Computed values

Cs2CaI4 (space group I4/mmm), (110) surface by r2SCAN+rVV10 -> surface energy σ 0.22 J m⁻²
AlSb:Zn ([Zn] = 10^19 cm⁻³, growth temperature 700 °C, anion share 0.6) by HSE (33% exact exchange) with Kumagai-Oba correction -> acceptor level above the valence band maximum 0.0337 eV
ε-Ti$_{2}$N, compare: elements by PBEsol -> V$_{0}$ (PBEsol) 12.03 Å³/atom, formation energy calculated with the PBEsol functional -1.461 eV/atom; vs expt.: volume 12.37 Å³/atom (diffraction), formation enthalpy -397.4 kJ/mol (handbook value quoted as experimental)
La2Pd8B (space group Amm2) by r²SCAN -> magnetic moment per atom 0.00 Bohr magnetons per atom
Al$_{5}$Ge$_{2}$O$_{4}$(AsO$_{4}$)$_{5}$ (space group P1, No. 1) by r²SCAN -> density 3.50 g/cm^3, decomposition energy ΔE$_{d}$ (compound minus competing phases) 36 meV atom⁻¹, cohesive energy E$_{c}$ 5.09 eV/atom
0.9 µm of Ga2AsP, doped to 1.5e16 cm⁻³ by diode avalanche simulation with ionisation coefficients from HSE06-matched PBE bands and PBE phonons -> breakdown voltage (BV) 39.2 V
YGeCl5 (space group P21/m) by r2SCAN+D4 -> magnetic moment per atom 0.00 Bohr magnetons per atom
rhenium aluminum silicide (ReAlSi) (space group I4mm, No. 107), (1 1 0)-oriented surface by PET-MAD (on structures that it relaxed, not DFT) -> energy barrier for dissociating gaseous H$_{2}$ on the surface from a machine learning force field (MLFF), with structures optimised by the same model 0.00 eV
Si: the Si(001) surface with 1 B and 2 Si added, structure 861ad0 by PBEsol -> energy relative to the initial configuration -2.60 eV
yttrium rhodium carbide (YRh$_{3}$C) (space group Pm$\bar{3}$m, No. 221) by PBE -> V/N 14.5 Å³/atom
molybdenum manganese phosphide (MoMnP) (space group Pnma, No. 62) by r²SCAN -> magnetic moment per atom 0.00 Bohr magnetons per atom
HfO2: polar orthorhombic HfO2 with 1 O, 1 Si, 1 Y and 1 H added, and 2 Hf removed, in charge state −2, structure ce235e by PBEsol -> energy relative to the initial configuration -0.51 eV
rutile SnO$_{2}$ (1 1 0) by r²SCAN -> surface energy σ 1.35 J m⁻²
Ca3(BO3)2 (space group R-3c) by r²SCAN -> formation enthalpy -3.15 eV/atom; vs expt.: formation enthalpy -3421.3 kJ/mol (298 K)
Ba2MoO5 (space group Pnma) by r²SCAN -> density 6.12 g/cm^3, decomposition energy ΔE$_{d}$ (compound minus competing phases) -31 meV atom⁻¹, cohesive energy E$_{c}$ 5.81 eV/atom
phase II PCl$_{5}$ by HSE06+D3 -> magnetic moment per atom 0.00 Bohr magnetons per atom